Mg6Pb2Se4Te3S (Fmm2, no. 42) (biaxial ε∥ = -3%, (001) plane) was studied in HSE06, where its mean atomic volume equals 30.6 Å³ per atom. Within LDA, Ba4Sb2S (I4/mmm, no. 139) is found to have a mean atomic volume of 40.7 Å³ per atom. Within SevenNet-l3i5 (machine-learned potential), Co5Pd (P4/mmm) (+1.5% biaxial strain in the (110) plane) is found to have a mean atomic volume of 12.0 Å³ per atom. Ga4NP2As (Pm) was studied in PBEsol, where its mean atomic volume equals 18.2 Å³ per atom. BiCoTi6 (Pm-3, no. 200) (at 6 GPa) was studied in PBEsol+SOC, where its mean atomic volume equals 15.4 Å³ per atom. InNi5As (P4/mmm, no. 123) was studied in r²SCAN, where its mean atomic volume equals 12.8 Å³ per atom. Within PBEsol, HgZn5Ni8Ge2 (Cmmm, no. 65) (biaxial ε∥ = +2.4%, (001) plane) is found to have a mean atomic volume of 12.3 Å³ per atom. Within MACE-MPA-0+D3(BJ) (machine-learned potential), Nb2AuCuAg4Te8 (I-4m2, no. 119) (at 4.5 GPa) is found to have a mean atomic volume of 25.8 Å³ per atom. Within GFN1-xTB (tight binding), 1T-moly disulfide (P-3m1, no. 164) (at 2 GPa) (remark: doubtful: it relaxed to a cell whose proportions differ from the given one's by over 8%) is found to have a mean atomic volume of 17.4 Å³ per atom. In the lab, MoS2 (R3m) at ambient pressure shows a volume of 17.61 Å³/atom (diffraction). RhAu8 (I4/mmm) was studied in PET-OMat-S (machine-learned potential), where its mean atomic volume equals 17.5 Å³ per atom. Within PBEsol, InPbCsCl6 (P312, no. 149) (biaxial ε∥ = +0.75%, (0001) plane) is found to have a mean atomic volume of 36.1 Å³ per atom. Within CAM-B3LYP, GaCdSbS (R3m, no. 160) is found to have a mean atomic volume of 27.1 Å³ per atom. C3H12GaN (R3m, no. 160) was studied in LDA, where its mean atomic volume equals 8.2 Å³ per atom. In experiments on C3H12GaN (R3m), the volume is 9.78 Å³/atom (150 K, diffraction). Within r2SCAN+D3(BJ), C2Cl4N3P (Cmcm) (at 8 GPa) is found to have a mean atomic volume of 15.1 Å³ per atom. A-type yttrium sesquioxide (-2% [11-20] uniaxial strain) was studied in HSE06, where its mean atomic volume equals 13.4 Å³ per atom. In the lab, unstrained Y2O3 (Ia-3) shows a volume of 14.90 Å³/atom (295 K, diffraction). nickel digermanide (Cmce, no. 64) (biaxial ε∥ = -2%, (010) plane) was studied in r²SCAN, where its mean atomic volume equals 14.4 Å³ per atom. Within PET-OMat-S (machine-learned potential), Ag2BaGeS3Se (P2_1, no. 4) (biaxial ε∥ = -3%, (100) plane) is found to have a mean atomic volume of 25.2 Å³ per atom. Within PBEsol, As4Al2NSb5 (Pm, no. 6) is found to have a mean atomic volume of 25.1 Å³ per atom. Pb2STe (Fddd) (I-4m2 order) was studied in PET-OMat-S (machine-learned potential), where its mean atomic volume equals 31.5 Å³ per atom. Within HSE06, Hg2Zn3MgTe6 (C2, no. 5) (biaxial ε∥ = -0.8%, (001) plane) is found to have a mean atomic volume of 31.5 Å³ per atom. Pd2Nb (Immm, no. 71) (at 3 GPa) was studied in HSE12s, where its mean atomic volume equals 15.2 Å³ per atom. In3B2Sb5 (I-4m2, no. 119) was studied in PET-OMat-S (machine-learned potential), where its mean atomic volume equals 28.3 Å³ per atom. Within PET-MAD-S 1.6 (machine-learned potential), SnMg6SiNF (F-43m, no. 216) is found to have a mean atomic volume of 16.2 Å³ per atom. K4Cd4As2BiSb (I4mm, no. 107) was studied in PBEsol, where its mean atomic volume equals 29.4 Å³ per atom. Within PET-MAD-S 1.6 (machine-learned potential), Ni5CoS8 (F-43m, no. 216) (+0.8% [110] uniaxial strain) is found to have a mean atomic volume of 14.6 Å³ per atom. Within PBEsol, Cd4SrGe3 (P4/mmm, no. 123) is found to have a mean atomic volume of 23.1 Å³ per atom. Ga2SbAs (Imm2, no. 44) was studied in PBEsol, where its mean atomic volume equals 27.0 Å³ per atom. Within r²SCAN, CrNbMo2W2C6 (Cm, no. 8) is found to have a mean atomic volume of 10.3 Å³ per atom. Within r²SCAN, Mg7S2Se2Te3 (R3m, no. 160) (biaxial ε∥ = -2.25%, (11-20) plane) is found to have a mean atomic volume of 27.4 Å³ per atom. Within GAM, SnAuCu6 (P-6m2, no. 187) is found to have a mean atomic volume of 14.5 Å³ per atom. Within PBEsol, Hf5C4O (R-3m, no. 166) is found to have a mean atomic volume of 12.2 Å³ per atom. Li2Ba2STeF2 (P4mm, no. 99) was studied in HSE06, where its mean atomic volume equals 22.2 Å³ per atom.